First-principles data

With r²SCAN+rVV10, we obtain for Ag3VSe4 (silver vanadium selenide) [P-43m, #215] a volume of 28.2 Å³/atom. With r²SCAN+rVV10, we obtain for Na3BeCl5 (sodium beryllium chloride) [Fm-3m, #225] a volume of 25.4 Å³/atom. With r²SCAN+rVV10, we obtain for Li4La3Ge4 (lithium lanthanum germanide) [Immm, #71] a volume of 21.3 Å³/atom. In the lab, it shows a volume of 21.33 Å³/atom (200 K, diffraction). With DFT (r2SCAN), we obtain for LiReF8 (lithium rhenium fluoride) [P4/nnc, #126] a volume of 12.1 Å³/atom. Calculations on Si(BO3)Cl [Pc] with vdW-DF-cx yield a volume of 16.5 Å³/atom. With r²SCAN+rVV10, we obtain for NaAuCl2 (sodium gold chloride) [C2/m, #12] a volume of 24.8 Å³/atom. Calculations on the La-Mn-Sn compound LaMn4Sn2 [P4_2/mnm, #136] with DFT (r2SCAN) yield a volume of 21.2 Å³/atom. With r²SCAN+D3, we obtain for S3O4Cl4 [P1, #1] a volume of 24.2 Å³/atom.